rhombohedral BaNb2V2O11 in No. 166; PBE; calculated maximum gap around the Fermi energy 2.163 eV; calculated gap between the highest occupied and lowest unoccupied levels 2.163 eV
trigonal GeSi2 in No. 156; HSE06; calculated maximum gap around the Fermi energy 1.123 eV; calculated gap between the highest occupied and lowest unoccupied levels 1.123 eV
2H-tungsten diselenide in No. 194; HSE06@PBE; calculated maximum gap around the Fermi energy 1.315 eV; calculated gap between the highest occupied and lowest unoccupied levels 1.315 eV; vs measured: band gap 1.2 eV (layer-type)
hexagonal silica in No. 182, neutral vacancy on the O sublattice (site 2 of 2), 36-atom supercell; HSE06; calculated maximum gap around the Fermi energy 6.744 eV; calculated gap between the highest occupied and lowest unoccupied levels 6.744 eV; vs measured: undoped SiO2 (phase not stated): band gap 9.0 eV (300 K)
alpha-Si3N4 in P31c, neutral N vacancy (site 1 of 4), 28-atom cell; PBE; calculated maximum gap around the Fermi energy 1.450 eV; calculated gap between the highest occupied and lowest unoccupied levels 0.450 eV; vs measured: undoped Si3N4 (P31c): optical gap 5.6 eV (powder, diffuse reflectance edge)
SiGe in P1, neutral Ge-on-Si antisite (site 1 of 5), 30-atom cell; PBEsol (remark: doubtful: the k-points may have missed a band edge, or a crossing of bands); calculated maximum gap around the Fermi energy 0.512 eV; calculated gap between the highest occupied and lowest unoccupied levels 0.512 eV; vs measured: Si0.5Ge0.5 (alloy, amorphous): optical gap 1.45 eV (film, hydrogenated a-Si,Ge:H, about 50 at.% Ge, glow discharge, Tauc plot)
tetragonal LuNaSSe in No. 109, neutral vacancy on the S sublattice, 32-atom supercell; PBE; calculated maximum gap around the Fermi energy 1.456 eV; calculated gap between the highest occupied and lowest unoccupied levels 0.080 eV
monoclinic ordered WS1.75Se0.25 in No. 6; PBE+D3(BJ); calculated maximum gap around the Fermi energy 0.863 eV; calculated gap between the highest occupied and lowest unoccupied levels 0.863 eV
H2CdO2, neutral vacancy on the O sublattice in a sheet, 35-atom supercell; PBE0@PBE; calculated maximum gap around the Fermi energy 4.587 eV; calculated gap between the highest occupied and lowest unoccupied levels 4.587 eV
monoclinic ordered Hf0.5Zr0.5Br4 in No. 3, neutral Br self-interstitial, 30-atom supercell; r²SCAN; calculated maximum gap around the Fermi energy 1.549 eV; calculated gap between the highest occupied and lowest unoccupied levels 0.781 eV
monoclinic MgZn5S6 in No. 8, Ga replacing Zn (site 4 of 5), 1-in-15 replacement; r²SCAN; calculated maximum gap around the Fermi energy 2.434 eV; calculated gap between the highest occupied and lowest unoccupied levels 0.000 eV
InGa3Se3S in P3m1; PBE0@PBE; calculated maximum gap around the Fermi energy 2.123 eV; calculated gap between the highest occupied and lowest unoccupied levels 2.123 eV
orthorhombic ordered Sn0.5Ge0.5O2 in No. 65, neutral vacancy on the Ge sublattice, 24-atom supercell; PBEsol+D3(BJ); calculated maximum gap around the Fermi energy 1.122 eV; calculated gap between the highest occupied and lowest unoccupied levels 0.000 eV
trigonal ordered In0.25Ga0.75Se in No. 156, Sn replacing Ga (site 3 of 3), doped with 16.7% tin; B3LYP; calculated maximum gap around the Fermi energy 0.231 eV; calculated gap between the highest occupied and lowest unoccupied levels 0.000 eV
monoclinic GeSi2N4 in No. 6; HSE06@PBE; calculated maximum gap around the Fermi energy 5.192 eV; calculated gap between the highest occupied and lowest unoccupied levels 5.192 eV
cubic PtSiS in No. 198, neutral vacancy on the Pt sublattice, 24-atom supercell; r2SCANh; calculated maximum gap around the Fermi energy 0.848 eV; calculated gap between the highest occupied and lowest unoccupied levels 0.848 eV
rhombohedral Sb3AsSe3 in No. 160; r2SCANh; calculated maximum gap around the Fermi energy 2.169 eV; calculated gap between the highest occupied and lowest unoccupied levels 2.169 eV
cadmium gallate spinel, N replacing O, doped with 3.12% nitrogen; PBEsol; calculated maximum gap around the Fermi energy 0.938 eV; calculated gap between the highest occupied and lowest unoccupied levels 0.265 eV; vs measured: undoped CdGa2O4 (Fd-3m): band gap 3.5 eV (powder, diffuse reflectance)
orthorhombic ordered Mg0.75Zn0.25O in No. 65, neutral vacancy on the Mg sublattice (site 1 of 2), 32-atom supercell; WC; calculated maximum gap around the Fermi energy 3.099 eV; calculated gap between the highest occupied and lowest unoccupied levels 0.000 eV
tin monoxide, neutral vacancy on the Sn sublattice in a sheet, 36-atom supercell; PBEsol; calculated maximum gap around the Fermi energy 2.846 eV; calculated gap between the highest occupied and lowest unoccupied levels 0.000 eV
Zn5S3Se2 in Cm, neutral S-on-Se antisite (site 1 of 2), 30-atom cell; HSE06@PBE; calculated maximum gap around the Fermi energy 2.399 eV; calculated gap between the highest occupied and lowest unoccupied levels 2.399 eV
orthorhombic TaVO5 in No. 62, Ti replacing vanadium, 1-in-4 replacement; r²SCAN (remark: doubtful); calculated maximum gap around the Fermi energy 2.613 eV
KAs4O6Cl in P6/mmm, Ge substituting for As, 1 in 12; HSE06@PBE; calculated maximum gap around the Fermi energy 2.089 eV; calculated gap between the highest occupied and lowest unoccupied levels 1.635 eV; total magnetization of the cell 1 Bohr magnetons; largest on-site spin moment 0.200 Bohr magnetons
triclinic In2Ga3Al2As7 in No. 1; HSE06; calculated maximum gap around the Fermi energy 1.339 eV; calculated gap between the highest occupied and lowest unoccupied levels 1.339 eV
trigonal ordered GaSe0.75S0.25 in No. 156, Zn replacing Ga (site 2 of 4), doped with 25% zinc and biaxially strained by +2% in the (0001) plane; rVV10; calculated maximum gap around the Fermi energy 0.351 eV; calculated gap between the highest occupied and lowest unoccupied levels 0.000 eV
elpasolite Rb2KGaF6; PBE0@PBE; calculated maximum gap around the Fermi energy 8.828 eV; calculated gap between the highest occupied and lowest unoccupied levels 8.828 eV
tetragonal ordered HgSe0.5S0.5 in No. 115, neutral antisite Hg on the Se sublattice, 32-atom supercell; LAK; calculated maximum gap around the Fermi energy 0.274 eV; calculated gap between the highest occupied and lowest unoccupied levels 0.234 eV
tetragonal ordered In0.5Al0.5P in No. 115; HSE06@PBE; calculated maximum gap around the Fermi energy 2.259 eV; calculated gap between the highest occupied and lowest unoccupied levels 2.259 eV; vs measured: In0.5Al0.5P (alloy, F-43m): smallest direct gap 2.61 eV (film, 6e+17 carriers per cm³, p-type cladding layer in laser structure, photoreflectance)
trigonal ordered W0.5Mo0.5SeS in No. 156; PBEsol0; calculated maximum gap around the Fermi energy 1.589 eV; calculated gap between the highest occupied and lowest unoccupied levels 1.589 eV; vs measured: W0.5Mo0.5SeS (alloy, P63/mmc): optical gap 1.74 eV (nanostructure, UV-Vis absorbance)
monoclinic ordered W0.5Mo0.5S1.25Se0.75 in No. 8, Cr replacing Mo (next to 5 S and 1 Se), 1-in-4 replacement; GFN1-xTB (tight binding); calculated maximum gap around the Fermi energy 0.638 eV; calculated gap between the highest occupied and lowest unoccupied levels 0.638 eV
monoclinic Y3Sc4N7 in No. 12; mBJ; calculated maximum gap around the Fermi energy 1.016 eV; calculated gap between the highest occupied and lowest unoccupied levels 1.016 eV
rhombohedral tellurium trioxide in No. 167, F replacing O, 1-in-24 replacement; PBE; calculated maximum gap around the Fermi energy 0.944 eV; calculated gap between the highest occupied and lowest unoccupied levels 0.000 eV; vs measured: undoped TeO3 (VF3-type rhombohedral (phase I, beta-TeO3), R-3c): band gap 3.25 eV (powder)